Calculations on zincblende AlN with 8.33% Lu cation substitution (stress-free, Al<sub>44</sub>Lu<sub>4</sub>N<sub>48</sub> SQS supercell, one configuration) with DFT (LDA) (remark: not checked against measurements) yield a lattice constant a of 4.400 Å.

Experimentally, LaZn4 (Cmcm) has a = 6.34, b = 10.312, c = 6.122 Å (296 K, diffraction, on the paper's own axes). Calculations on LaZn<sub>4</sub> (#63) (c < a < b setting) with DFT (r2SCAN) yield an a of 6.282 Å, a cell length b of 10.215 Å and a cell parameter along the c axis of 6.030 Å.

With DFT (PBEsol), we obtain for rocksalt GaN co-doped with 4.17% Zn on the cation sublattice and 4.17% O on the anion sublattice (stress-free, Ga<sub>46</sub>Zn<sub>2</sub>N<sub>46</sub>O<sub>2</sub> SQS supercell, one configuration) (remark: not checked against measurements) a lattice constant a of 4.224 Å.

Calculations on Y,Ge-codoped polar orthorhombic (Pca2_1) Hf<sub>0.5</sub>Zr<sub>0.5</sub>O<sub>2</sub> with Y on 6.25% and Ge on 3.12% of the cation sites and compensating vacancies on 1.56% of the O sites (stress-free, Zr<sub>15</sub>Hf<sub>14</sub>Y<sub>2</sub>GeO<sub>63</sub> SQS supercell, one configuration) with DFT (LDA) (remark: not checked against measurements) yield a lattice constant a of 5.192 Å, a b-axis lattice constant of 5.014 Å and a cell parameter c of 5.038 Å.

With DFT (LDA), we obtain for layered hexagonal phase of Al<sub>0.67</sub>Sc<sub>0.33</sub>N with a gadolinium cation fraction of 2.08%, constrained to stay flat (stress-free, Al<sub>31</sub>Sc<sub>16</sub>GdN<sub>48</sub> SQS supercell, one configuration) (remark: not checked against measurements) a lattice constant a of 3.425 Å and a cell parameter c of 4.246 Å.

Calculations on wurtzite GaN with B on 8.33% of the cation sites ((0001) film at -2% biaxial strain, one quasi-random Ga44B4N48 cell) with DFT (LDA) (remark: not checked against measurements) yield a lattice constant a of 3.039 Å and a cell parameter c of 5.109 Å.

With DFT (LDA), we obtain for planar-constrained hexagonal h-AlN with 12.5% of the cations replaced by Mg and 12.5% by Hf (stress-free, Al<sub>36</sub>Mg<sub>6</sub>Hf<sub>6</sub>N<sub>48</sub> SQS supercell, one configuration) (remark: not checked against measurements) a lattice constant a of 3.363 Å and a cell parameter c of 4.209 Å.

Calculations on rock-salt AlN doped with 33.3 at.% Y (cation basis) (stress-free, Al<sub>32</sub>Y<sub>16</sub>N<sub>48</sub> SQS supercell, one configuration) with DFT (LDA) (remark: not checked against measurements) yield a lattice constant a of 4.388 Å.

In experiments on NbNi3 (I4/mmm), a = 3.62, c = 7.41 Å (D022). Calculations on gamma''-NbNi3 (I4/mmm) with RPBE yield an a of 3.669 Å and a cell parameter along the c axis of 7.548 Å.

Calculations on layered hexagonal phase of Al<sub>0.75</sub>Sc<sub>0.25</sub>N with a gadolinium cation fraction of 2.08%, constrained to stay flat (stress-free, Al<sub>35</sub>Sc<sub>12</sub>GdN<sub>48</sub> SQS supercell, one configuration) with DFT (PBEsol) (remark: not checked against measurements) yield a lattice constant a of 3.418 Å and a cell parameter c of 4.263 Å.

Calculations on Al,Sc-codoped polar orthorhombic (Pca2_1) HfO<sub>2</sub> with Al on 3.12% and Sc on 3.12% of the cation sites and compensating vacancies on 1.56% of the O sites (stress-free, Hf<sub>30</sub>AlScO<sub>63</sub> SQS supercell, one configuration) with DFT (PBEsol) (remark: not checked against measurements) yield a lattice constant a of 5.224 Å, a b-axis lattice constant of 5.012 Å and a cell parameter c of 5.032 Å.

Calculations on TiO<sub>2</sub> in its rutile form ((100) film at +1% biaxial strain, space group C2/m, the ideal rutile cell's axes) with r²SCAN+rVV10 (remark: not checked against measurements; its symmetry isn't settled) yield an a of 4.527 Å, a b-axis length of 4.630 Å, a unit-cell edge length c of 2.980 Å and a unit-cell volume per formula unit (V/Z) of 31.23 Å3.

With DFT (PBEsol), we obtain for zincblende GaN with 41.7% Er cation substitution (stress-free, Ga<sub>28</sub>Er<sub>20</sub>N<sub>48</sub> SQS supercell, one configuration) (remark: not checked against measurements) a lattice constant a of 4.779 Å.

Calculations on a superlattice of alternating rutile TiO<sub>2</sub> and SiO<sub>2</sub> layers in the (001) orientation (1 and 1 cation planes in turn, stress-free, space group Cmmm, the ideal rutile cell's axes a ≤ b) with DFT (PBEsol) (remark: not checked against measurements) yield an a of 4.431 Å, a b-axis length of 4.431 Å, a unit-cell edge length c of 2.783 Å, a unit-cell volume per formula unit (V/Z) of 27.32 Å3 and a largest departure of a unit-cell angle from 90° of 0.5 degrees.

With RPBE, we obtain for BaPd (#63) (lattice constants a < c < b) an a of 4.512 Å, a cell length b of 12.167 Å and a cell parameter along the c axis of 4.803 Å.

With DFT (LDA), we obtain for rock-salt Al<sub>0.67</sub>Sc<sub>0.33</sub>N doped with 16.7 at.% Ga (cation basis) (stress-free, Al<sub>24</sub>Sc<sub>16</sub>Ga<sub>8</sub>N<sub>48</sub> SQS supercell, one configuration) a lattice constant a of 4.202 Å.